(11-20) Zn2TlCsSb2 surface (P-3m1, #164), 6.8 Å thick | vdW-DF3-opt1 | calculated E_g^dir 0.417 eV
(001) CdFrI3 surface (C2/m, #12), 12.2 Å thick | HSE06 | calculated E_g^dir 4.124 eV
InB2P2As (P3m1), (11-20) surface, 3.5 Å film | HISS | calculated E_g^dir 2.329 eV
ordered CdSe0.8Te0.2 (I-4, #82) | HSE03 | calculated E_g^dir 1.269 eV; vs lab value: CdSe0.8Te0.2 (alloy, P63mc): band gap = 1.56 eV (film, optical absorption)
Cd3Hg2SeTe4 (Imm2), (100) surface, 9.1 Å film | HSE06 | calculated E_g^dir 1.654 eV
Y2ScN3 (P-3m1), (11-20) surface, 5.0 Å film | HSE06 | calculated E_g^dir 0.797 eV
(010) ordered Ge0.5Si0.5O2 surface (Cmmm, #65), 6.1 Å thick | HSEsol | calculated E_g^dir 4.576 eV
Bi2Sb4Se3Te6 (Cm) | HSE12s | calculated E_g^dir 0.416 eV | harmonic mean of the directional hole effective masses 0.135 m_e